DFT results

Within r2SCAN+D3(BJ)-ATM, an In_Sn center (site 1 of 2) in monoclinic ZrSn3Se8 (P2/m) (substituted fraction x = 1/9) is found to have a density of states within about 0.4 eV of the Fermi level of 0.410 states/eV per atom.
Within HISS, rhombohedral Ba4SSe3(11-20) (R-3m) (film 4.6 angstroms in thickness) is found to have a computed smallest direct gap of 3.546 eV.
A neutral Hf_Zr center (next to 6 Se) in monoclinic HfZrSe3Te (C2/m) (36 atoms/cell) was studied in HSE06+D3(BJ), where its computed widest gap near the Fermi level equals 0.408 eV and its computed gap between filled and empty levels equals 0.408 eV.
Within GGA-PBEsol, a Sn_Bi center (site 2 of 2) in rhombohedral Sr3BiO6 (R-3) (substituted fraction x = 1/4) is found to have a substitution energy of -0.31 eV.
Experiment gives RuAl2 (Fddd) a band gap of 0.3 eV (polycrystal, 95% dense, Arrhenius fit of resistivity above 500 K). Within GW (G₀W₀@r2SCAN), TiSi2-type RuAl2 is found to have a computed widest gap near the Fermi level of 0.967 eV and a computed gap between filled and empty levels of 0.967 eV.
Within optB88-vdW, a neutral V_Pt center (12-fold site) in tetragonal CrPt5As (P4/mmm) (28 atoms/cell) is found to have a density of states within about 0.4 eV of the Fermi level of 0.781 states/eV per atom, a spin polarisation near the Fermi level of 61.55 %, a net spin moment of the cell of 12.3 μB and a largest spin moment on one atom of 2.855 μB.
Within AM05, TaAu4 (C2/m) is found to have a density of states within about 0.4 eV of the Fermi level of 0.654 states/eV per atom.
Within r²SCAN, Lu4SO7 (Cm) is found to have an energy of formation of -2.84 eV/atom.
The (001) surface of MgLa3Al (Cmcm) (10.9 Å film) was studied in HSE, where its work function equals 3.18 eV.
Within HSE, trigonal Ba3Bi2S8 (P-3m1) is found to have an energy of formation of -0.95 eV/atom.
Within HSE, cubic K3ReH6(110) (Fm-3m) (film 9.0 angstroms in thickness) is found to have a net moment of 0.07 μB/atom.
tetragonal SrZrO3 (I4/mcm) was studied in TPSS, where its computed band gap equals 3.81 eV.
Within HSE, monoclinic TiVSn2S8 (C2/m) is found to have a density of states within about 0.4 eV of the Fermi level of 0.044 states/eV per atom, a spin polarisation near the Fermi level of 27.23 % and a largest spin moment on one atom of 1.047 μB.
Experimentally, GeO2 (rutile, P42/mnm) has a band gap of 4.68 eV. Within HSE, alpha-cristobalite GeO2 (P41212) is found to have a computed band gap of 5.40 eV.
orthorhombic LaZrCu(001) (Cmcm) (film 9.9 angstroms in thickness) was studied in GGA-PBEsol, where its surface energy equals 1.27 J/m2.
Within GGA-PBEsol, tetragonal EuGa4(100) (I4/mmm) (film 6.5 angstroms in thickness) is found to have a mean distance to the nearest neighbour of 2.715 Å, a distance between the film's outermost nuclei of 4.736 Å and a shortest distance between two atoms of 2.561 Å.